Computed values

With r2SCAN, we obtain for Ni9Ge2S2 in #119 an orbital-resolved DOS at EF for Ni 3d (eV⁻¹ per Ni atom) of 0.61, an orbital-resolved DOS at EF for Ge 4s (eV⁻¹ per Ge atom) of 0.022, an orbital-resolved DOS at EF for Ge 4p (eV⁻¹ per Ge atom) of 0.17 and an orbital-resolved DOS at EF for S 3p (eV⁻¹ per S atom) of 0.48.

With r2SCAN, we obtain for Cu2PtMgSc4 in #166 a compression modulus of 88 GPa.

With r2SCAN+rVV10, we obtain for AcLa2K3Te6 in #12 a mean net atomic charge of K from Bader analysis of 0.80 e, a mean net atomic charge of La from Bader analysis of 1.77 e, a mean net atomic charge of Ac from Bader analysis of 1.91 e and a mean net atomic charge of Te from Bader analysis of -1.31 e.

Calculations on Ga2Ir2CoMnTi2 in #115 with r2SCAN yield a lightness (L*) of 73, an a* of 0.00, a CIELAB b* of -4 and a C* (CIELAB color) of 4.

With r2SCAN, we obtain for PtLaCa in #38 a R(450 nm) of 35 %, a R(550 nm) of 49 %, a R(633 nm) of 58 % and a R(650 nm) of 59 %.

With r2SCAN, we obtain for AlMnCo2 in #123 a formation energy from the elements of -0.34 eV per atom. As measured, AlMnCo2 (alloy, Pm-3m) has a formation enthalpy of -110.4 kJ/mol (298 K, high-temperature direct synthesis calorimetry).

Calculations on Al8CoZn3O16 in #115 with r2SCAN+U shifted to the HSE06 gap yield a n(0) of 1.76, a high-frequency dielectric constant of 3.10, a RI at 589 nm of 1.78, a long-wavelength birefringence of 0.000, a Δn at 589 nm of 0.000 and a reciprocal dispersive power of 61.

Calculations on Ba3Ga3Si2 in Cmcm with r2SCAN yield a cell volume per atom of 28.6 Å^3/atom.

Calculations on FeMnTaSi in #216 with r2SCAN shifted to the HSE06 gap yield a direct absorption coefficient at 589 nm of 3.6 per μm and an ideal solar cell efficiency for a 0.5 μm thick absorber with direct absorption only of 12.7 %.

With r2SCAN, we obtain for Ga3CaGe in #8 a volume-normalized absorption cross section of a small nanosphere in water (400–700 nm) of 9.9 μm²/μm³ and a volume-normalized absorption cross section of a small nanosphere in water (700–1350 nm) of 3.5 μm²/μm³.

With HSE06, we obtain for MnP-type RhSb a theoretical Eg^SOC of 0.00 eV.

Calculations on InMnYS3 in #62 with r2SCAN+rVV10 yield an electric field gradient Vzz at In of 6.36 ×10²¹ V/m², an electric field gradient asymmetry η at the indium nucleus of 0.80, a modulus of the indium nuclear quadrupole coupling e²Qq/h of 119 MHz and a frequency of the uppermost In NQR line of 18.7 MHz.

With r2SCAN+rVV10 shifted to the HSE06 gap, we obtain for TiS2 in R-3m a n(0) of 3.68, a high-frequency dielectric constant of 13.5, a RI at 589 nm of 4.24, a long-wavelength birefringence of 1.006, a Δn at 589 nm of 0.907 and a photon energy at which the direct absorption coefficient reaches 1 μm⁻¹ of 1.15 eV. Experimentally, TiS2 (P-3m1) has a refractive index of 3.7 and an electronic permittivity of 13.7 (in the basal plane, infrared reflectivity).

With r2SCAN, we obtain for Zr4C2PS in #187 a formation energy from the elements of -1.39 eV per atom.

Calculations on EuNaBO3 in #12 with r2SCAN yield a Eu atomic magnetic moment μ(Eu) of 6.78 Bohr magnetons.

With r2SCAN, we obtain for CaWO4 in I41/amd an avg. Bader vol. (Ca) of 11.8 Å3, an avg. Bader vol. (W) of 11.3 Å3 and an avg. Bader vol. (O) of 16.8 Å3.